Calculated properties

Ta4C2Se2TeS (#8) was studied in rVV10, where its bulk modulus equals 65 GPa.

Within PET-OMat-S (machine-learned potential), BaMg2Zn2 (#65) is found to have a bulk modulus of 25 GPa.

NaRhCl6 (R-3) was studied in GGA-PBEsol, where its bulk modulus equals 22 GPa.

LaYTl2Te4 (#10) was studied in GGA-PBEsol, where its bulk modulus equals 34 GPa.

Ir2Ga3 (P-3m1) was studied in BEEF-vdW, where its bulk modulus equals 154 GPa.

Within rVV10, InGa3TeSe2S (Cm) is found to have a bulk modulus of 28 GPa.

Zn7Se6Te (#160) was studied in MACE-MPA-0 (machine-learned potential), where its bulk modulus equals 54 GPa.

Within MACE-MPA-0 (machine-learned potential), LuAuSi (#194) is found to have a bulk modulus of 99 GPa.

SrPd2P4 (#139) was studied in PET-MAD-S 1.6 (machine-learned potential), where its bulk modulus equals 93 GPa.

Within GGA-PBEsol, LaZrCo2Sn2 (#164) is found to have a bulk modulus of 100 GPa.

Within GGA-PBEsol, Zn2CdAl2Se6 (#1) is found to have a bulk modulus of 41 GPa.

Within rVV10, AgBO2 (#15) is found to have a bulk modulus of 84 GPa.

Rb2CdZnAs2 (#187) was studied in PET-MAD-S 1.6+D3(BJ) (machine-learned potential), where its bulk modulus equals 31 GPa.

Cs2CdGeCl6 (#225) was studied in PET-MAD-S 1.6 (machine-learned potential), where its bulk modulus equals 31 GPa.

Zr3Ti3Al2Si (#189) was studied in PET-OMAD-S (machine-learned potential), where its bulk modulus equals 103 GPa.

Within GGA-PBEsol, TaNbCN (P-3m1) is found to have a bulk modulus of 316 GPa.

Experiment gives SrH2 (P63/mmc) a bulk modulus of 42.4 GPa (extrapolated to zero pressure from above about 7 GPa, at room temperature, by x-ray diffraction under compression, on a powder). Within PET-OMAD-S (machine-learned potential), SrH2 (#225) is found to have a bulk modulus of 36 GPa.

Cs2MgBr4 (#139) was studied in PET-OMAD-S (machine-learned potential), where its bulk modulus equals 17 GPa.

LaNiC2 (Amm2) was studied in GGA-PBEsol, where its bulk modulus equals 148 GPa.

Ra3CaO4 (Cmmm) was studied in GGA-PBEsol, where its bulk modulus equals 73 GPa.

Na2TeI6 (P-31m) was studied in rVV10, where its bulk modulus equals 12 GPa.

LaSeS (#8) was studied in PET-OMat-S (machine-learned potential), where its bulk modulus equals 43 GPa.

NaAgMgSiTe4 (#82) was studied in GGA-PBEsol, where its bulk modulus equals 32 GPa.

YPt5Te (#123) was studied in GGA-PBEsol, where its bulk modulus equals 174 GPa.